Calculations on In<sub>4</sub>Ga<sub>4</sub>SSe<sub>7</sub> (space group P3m1) (-0.75% biaxial strain in the (0001) plane) with HSE06@PBE yield a theoretical band gap of 1.35 eV. Calculations on alpha-NaOH (space group Cmcm) with PBEsol yield a cell volume per atom of 10.4 A^3/atom. In experiments on NaOH (P21/m), the volume is 10.98 Å³/atom (diffraction).